Crystal; Space group; Case; experimental value; Functional; Remark; Result
B2S3; Cmc21; +1% uniaxial strain along [100], other dimensions held; -; r2SCAN meta-GGA; without LO-TO splitting; maximum zone-center phonon frequency (no LO-TO splitting) 713 cm^-1
tetragonal SnHf2As3; #115; -; -; HSE06 hybrid DFT; doubtful: it includes the strain energy of another functional's geometry; formation enthalpy -0.7 eV/atom
triclinic Hg2Mg4TeS5; #1; -; -; r2SCAN meta-GGA; -; V/N 25 A^3/atom
BeTe; F-43m; +4.5% shear strain between [110] and [001]; BeTe (F-43m): highest zone-centre phonon 461 cm⁻¹ (film, Raman scattering); r2SCAN meta-GGA; without LO-TO splitting; maximum zone-center phonon frequency (no LO-TO splitting) 471 cm^-1
tetragonal MnBaGe; #129; under biaxial strain of -1% in the (100) plane; -; TM; -; net magnetic moment μ 1.2 μB per atom
monoclinic AgAu2Cu2; #15; under biaxial strain of +0.75% in the (001) plane; -; DFT (PBEsol); -; V/N 15 A^3/atom
orthorhombic HZnOF; #62; -; -; HSE06 hybrid DFT; -; softest optical mode frequency at q = 0 (negative if unstable) 67.52 cm^-1
tetragonal Ga3CuAs2Se2; #115; -; -; DFT (PBEsol); -; softest optical mode frequency at q = 0 (negative if unstable) 55.89 cm^-1
monoclinic NbAg3S2TeSe; #8; -; -; r2SCAN meta-GGA; -; static εr 6
rhombohedral titanium(I) fluoride (TiF); #166; pressurized to 6 GPa; -; DFT-LDA; -; V/N 12 A^3/atom
tetragonal Ge3SnSeTe3; #123; -; -; DFT (PBEsol); -; "Voigt–Reuss–Hill shear modulus 38.18 GPa; Hill-averaged Young's modulus 92.76 GPa; C11 102.5 GPa; C12 56.94 GPa; C13 2.91 GPa; C33 157.2 GPa"
WMo2S2Se4; Cm; -; -; PET-MAD-S 1.6+D3(BJ) (machine-learned potential); -; formation enthalpy -0.8 eV/atom